First-principles data

Compound	Symmetry	System	Functional	Remark	Theoretical smallest direct gap [eV]	experimental value
YAsS4	No. 2	sheet, 1 layer	HSE06+D3	-	2.882	-
(001) NaO4I surface	No. 15	11.7 Å film	DFT (PBEsol)	-	2.014	-
TiP2O6F2	No. 164	sheet, 1 layer	rVV10	-	2.316	-
cotunnite HfO2	-	-	HLE16	-	3.711	HfO2 (monoclinic, P21/c): smallest direct gap 5.61 eV (powder, 300 K, diffuse reflectance)
(11-20) ordered Cd0.25Zn0.75Te surface	No. 160	10.9 Å film	HSE06 hybrid DFT	-	2.387	-
(001) ordered Si0.5Ge0.5 surface	No. 12	13.4 Å film, hydrogen-capped	DFT-LDA	doubtful: the cell's symmetry or starting geometry may have kept it from a lower structure	1.125	-
CuCd2InSe4	Cm	-	HISS	-	1.076	CuCd2InSe4 (alloy, F-43m): band gap 1.05 eV
(110) CdSiN2 surface	No. 122	13.5 Å film	HSE06 hybrid DFT	-	2.806	-